Computed values

According to r2SCAN, Sc2CoNiO6 in No. 14 has a volume of 9.5 Å³ per atom.
According to PBEsol, Mg2MoO5 in No. 63 (at 15 GPa) has a volume of 10.7 Å³ per atom.
At the PET-OMat-S (machine-learned potential) level, Co2FePd in P4/nmm shows a volume of 12.4 Å³ per atom.
According to r2SCAN+rVV10, V2MoSeTe5 in Cm has a volume of 25.1 Å³ per atom.
At the LDA level, ordered W0.75Mo0.25S2 in No. 44 (at 8 GPa) shows a volume of 15.5 Å³ per atom.
According to PET-OMAD-S (machine-learned potential), Ti5Al2C3 MAX phase (-1% uniaxial strain along [11-20]) has a volume of 12.8 Å³ per atom.
At the r2SCAN level, ordered Sn0.5Ge0.3Si0.2 in No. 44 shows a volume of 28.1 Å³ per atom.
At the r2SCAN level, Li6LaSc in No. 123 shows a volume of 22.9 Å³ per atom.
According to vdW-DF2, Lu2FeGaC in No. 123 has a volume of 18.0 Å³ per atom.
According to LDA, NaSrSb in No. 194 has a volume of 29.9 Å³ per atom.
At the PBEsol level, Cu4Sc4Se7S in No. 44 shows a volume of 23.2 Å³ per atom.
Experimentally, Ti (P63/mmc) has a volume of 17.64 Å³/atom (diffraction). At the GFN1-xTB (tight binding) level, fcc titanium shows a volume of 18.3 Å³ per atom.
According to HSE06, NbV5 in No. 65 (-1% biaxial strain in the (001) plane) has a volume of 13.8 Å³ per atom.
At the MACE-MPA-0 (machine-learned potential) level, Al3SiCP2N in No. 6 (Pm order with 46% unlike pairs) shows a volume of 14.7 Å³ per atom.
At the r2SCAN level, Ba4CaTe5 in R-3m (+3% biaxial strain in the (0001) plane) shows a volume of 42.9 Å³ per atom.
At the PBEsol level, HfZr2TiN2 in No. 6 shows a volume of 14.6 Å³ per atom.
According to HSE06, CaCrBr6 in No. 148 has a volume of 29.2 Å³ per atom.
At the SevenNet-0 (machine-learned potential) level, Na2Bi2O2SSe in No. 35 (Cmm2 order) shows a volume of 19.6 Å³ per atom.
At the r2SCAN level, MnCo2Se4 in No. 12 shows a volume of 18.1 Å³ per atom.
According to PBEsol, Ga8P4As3Sb in P3m1 has a volume of 22.0 Å³ per atom.
At the PBEsol level, K2Se5 (dipotassium pentaselenide) in No. 12 shows a volume of 27.7 Å³ per atom.
According to r2SCAN, MnNi8Pt2Pd in No. 38 has a volume of 12.1 Å³ per atom.
As measured, unstrained MgIn2S4 (Fd-3m) has a volume of 21.80 Å³/atom (diffraction). According to r2SCAN+D3(BJ), MgIn2S4 (magnesium thioindate) in No. 186 (-0.5% uniaxial strain along [1-100]) has a volume of 23.3 Å³ per atom.
According to WC, PtZn7 in No. 225 has a volume of 13.6 Å³ per atom.
At the PET-OMat-S (machine-learned potential) level, Ba2PbBi2 in No. 36 shows a volume of 42.9 Å³ per atom.
According to BLYP, CdTlSbS in R3m has a volume of 34.8 Å³ per atom.
According to PET-OMAD-S (machine-learned potential), Pt3Cu4 in No. 160 has a volume of 13.2 Å³ per atom.
According to PBEsol, Ta4CoCu3Al4 in No. 38 (at 5 GPa) has a volume of 13.7 Å³ per atom.
In the lab, SrAgAs (P63/mmc) shows a volume of 24.55 Å³/atom (diffraction). At the PBEsol level, SrAgAs in No. 187 shows a volume of 24.5 Å³ per atom.
In experiments on unstrained InAs (F-43m), the volume is 27.79 Å³/atom (diffraction). According to GFN1-xTB (tight binding), 2H-indium(III) arsenide (+1.6% biaxial strain in the (10-10) plane) has a volume of 28.5 Å³ per atom.
At the rev-vdW-DF2 level, SiCl4 (tetrachlorosilane) in No. 217 (at 0.5 GPa) shows a volume of 29.9 Å³ per atom.
At the r2SCAN level, Cu2ZnGeS3Te in No. 1 (at 2 GPa) shows a volume of 20.0 Å³ per atom.